{"formula": "BaSrTi2O6", "sg": "P4mm, tetragonal", "case": "Fe substituting for Ti (6-fold site), 1/6 substitution", "xc": "r2SCAN+rVV10", "remark": "doubtful: it includes the strain energy of another functional's geometry", "substitution energy [eV]": 6.45}
{"formula": "B27-TiB", "xc": "r2SCAN meta-GGA", "lattice constant a [Å]": 6.104, "lattice constant b [Å]": 3.047, "lattice constant c [Å]": 4.556, "expt.": "a = 6.14, c = 4.57 Å (polycrystal, Debye-Scherrer X-ray powder diffraction, on the paper's own axes)"}
{"formula": "TiNbCuAl5", "sg": "P4/mmm", "case": "Hf substituting for Nb, 1 in 4", "xc": "DFT (PBEsol)", "substitution energy [eV]": 0.14}
{"formula": "NaBiS2", "sg": "R-3m, rhombohedral", "case": "(11-20) facet, 8.0 Å slab", "xc": "DFT-LDA", "ionization energy [eV]": 4.98}
{"formula": "rhombohedral Bi", "case": "(11-20) facet, 11.5 Å slab", "xc": "WC", "remark": "doubtful", "density of states within about 0.2 eV of the Fermi level [states/eV per atom]": 0.112}
{"formula": "ScInCS", "sg": "P3m1, trigonal", "case": "neutral S monovacancy, 36-atom supercell, referenced to the pure elements", "xc": "AM05", "remark": "doubtful: it includes the strain energy of another functional's geometry", "defect formation energy [eV]": 3.52}
{"formula": "Sr2ZrTiO6", "sg": "I4/m, tetragonal", "case": "Ca substituting for Sr, 1/6 substitution", "xc": "DFT (PBEsol)", "substitution energy [eV]": 0.27}
{"formula": "InGa5N6", "sg": "Cm, monoclinic", "case": "C substituting for N (site 1 of 6), 1/18 substitution", "xc": "PBE+D3", "net spin moment of the cell [μB]": 1, "largest spin moment on one atom [μB]": 0.513}